Calculated properties

r2SCAN predicts that monoclinic Ba<sub>4</sub>Ir<sub>2</sub>Ga<sub>3</sub> (C2/m, no. 12) has a magnetisation of 0.027 T and a spin polarisation at Fermi level of 8 %.
r2SCAN gives orthorhombic Eu<sub>3</sub>Ga<sub>5</sub> (Cmcm, no. 63) a colour CIELAB (L*) of 78, a colour CIELAB (a*) of -1, a colour CIELAB (b*) of -2 and a colour CIELAB (C*) of 2.
r2SCAN gives tetragonal ordered Mn<sub>3</sub>Ge<sub>0.5</sub>Si<sub>0.5</sub> (P4/mmm, no. 123) a colour CIELAB (L*) of 78, a colour CIELAB (a*) of 0.00, a colour CIELAB (b*) of 3 and a colour CIELAB (C*) of 3.
r2SCAN gives orthorhombic CaNiAl<sub>4</sub> (Pmma, no. 51) a plasma frequency of 3.33 eV, a rms Fermi velocity of 5.85 ×10⁵ m/s, a resistivity times mean free path of 29.2 ×10⁻¹⁶ Ω m², a lowest plasma frequency of 3.13 eV, a highest plasma frequency of 3.59 eV and a resistivity times mean free path along best axis of 27.8 ×10⁻¹⁶ Ω m².
r2SCAN gives cubic Cu<sub>2</sub>IrGa (F-43m, no. 216) a colour CIELAB (L*) of 81, a colour CIELAB (a*) of -1, a colour CIELAB (b*) of 8 and a colour CIELAB (C*) of 8.
r2SCAN+rVV10 predicts that monocarboaluminate (Ca<sub>4</sub>Al<sub>2</sub>(CO<sub>3</sub>)(OH)<sub>12</sub>·5H<sub>2</sub>O) has a mean Bader basin volume (Ca) of 11.7 Å³, a mean Bader basin volume (Al) of 3.2 Å³, a mean Bader basin volume (H) of 2.1 Å³, a mean Bader basin volume (C) of 3.0 Å³ and a mean Bader basin volume (O) of 15.6 Å³.
r2SCAN+rVV10 predicts that monoclinic At<sub>2</sub>Cl (C2, no. 5) has a distance to the next valence band of 0.01 eV.
r2SCAN+rVV10 predicts that alpha-Bi<sub>2</sub>Se<sub>3</sub> has a bulk modulus of 34 GPa. In experiments on it, the bulk modulus is 53 GPa (rhombohedral tetradymite, 300 K, high-pressure powder XRD).